DFT results

GeO₆Si₂ (C222), (010) biaxial strain, ε = -2% / GGA-PBEsol / computed direct band gap: 4.739 eV
magnesium silver chloride (MgAg₆Cl₈) (Fm3̄m), +1.6% biaxial strain in (110), no Poisson relaxation / PBEsol+D3 / computed direct band gap: 1.192 eV
AgF₁₂LiSb₂ (R3̄m), under 10 GPa pressure / HSE06@PBE / computed direct band gap: 3.654 eV
antifluorite dipotassium hexabromoplatinate / HSE06@PBE / computed direct band gap: 2.180 eV
rutile magnesium difluoride (P4₂/mnm) / LDA+U / computed direct band gap: 6.837 eV [lab value: band gap 12.0 eV]
gallium aluminum nitride (Ga₇AlN₈) (P3m1) / GGA-PBE / computed direct band gap: 2.215 eV
Ge₃N₈Si₃ (P6̄), uniaxial strain ∥ [0001]: +3%, transverse dimensions constant / GGA-PBEsol / computed direct band gap: 2.926 eV
hafnium(IV) selenide (Pa3̄) / HSE / computed direct band gap: 0.796 eV [lab value: HfSe2 (1T, P-3m1): smallest direct gap 2.02 eV (reflectivity)]